Computed values

We ran SevenNet-l3i5 (machine-learned potential) on WCrSi4C6 (P3m1, No. 156) (biaxially strained by +2.4% in the (0001) plane, cell otherwise fixed) and found that its elastic strain energy is 17.55 meV/atom and its ⟨σ∥⟩ (tension positive) is 10.04 GPa.

When Na4CuCl5 (R3m, No. 160) is calculated with HSE, the V/N is 27.6 Å³/atom.

We ran HSE on MgGaF5 (C2/c, No. 15) (biaxially strained by -3.6% in the (100) plane, cell otherwise fixed) and found that its calculated VBM–CBM gap is 8.13 eV.

We ran MS1 on elemental phosphorus (Pa-3, No. 205) (at p = 6 GPa) (remark: doubtful) and found that its electronic density of states near the Fermi level (within about 0.4 eV) is 0.304 states/eV per atom.

We ran r²SCAN+SOC on 1T-palladium ditelluride and found that its electronic density of states near the Fermi level (within about 0.2 eV) is 0.475 states/eV per atom and its average vF is 5.921 10⁵ m/s.

When Zr2MnIr2CuAl2 (Fmm2, No. 42) (+0.75% equibiaxial strain in (100)) is calculated with r²SCAN, the V/N is 15.3 Å³/atom.

When CsGeBiI6 (P312, No. 149) is calculated with r²SCAN, the c33 is 8.86 GPa, the c44 is 4.01 GPa, the polycrystalline Poisson's ratio ν (Hill average) is 0.333, the vL (polycrystal) is 1.835 km s⁻¹, the polycrystalline shear wave velocity is 0.918 km s⁻¹ and the Debye temperature (elastic) is 82.36 K.

When ordered Nb0.5Ta1.5C (C2/m, No. 12) (+3% equibiaxial strain in (001)) is calculated with r²SCAN, the unit-cell parameter a is 10.20 Å, the unit cell dimension b is 6.427 Å, the lattice parameter c is 7.289 Å, the mass density is 12.62 g cm⁻³, the mean nearest-neighbour distance is 2.182 Å and the shortest Nb–neighbor distance in the first coordination shell is 2.185 Å.

When Mo6C5 (C2/m, No. 12) (in the Nb6C5 lattice) is calculated with GGA-PBEsol, the electronic density of states near the Fermi level (within about 0.4 eV) is 0.620 states/eV per atom, the Voigt–Reuss–Hill shear modulus is 79.37 GPa, the Young's modulus (Voigt–Reuss–Hill average) is 201.3 GPa, the polycrystalline Poisson's ratio ν (Hill average) is 0.268, the vL (polycrystal) is 5.587 km s⁻¹ and the polycrystalline shear wave velocity is 3.144 km s⁻¹.

We ran r²SCAN+SOC on Li3LuAs2 (P-3m1, No. 164) and found that its formation energy per atom is -1.12 eV/atom.

We ran r²SCAN on Ag2Au2Sn (P3m1, No. 156) (in the In2Au2Sn lattice) (remark: doubtful) and found that its electronic density of states near the Fermi level (within about 0.2 eV) is 0.350 states/eV per atom.

When ramsdellite-type titanium(IV) oxide (+1% equibiaxial strain in (100)) is calculated with HSE, the V/N is 11.5 Å³/atom. When unstrained TiO2 (Pnma) is measured, the volume is 11.43 Å³/atom (diffraction).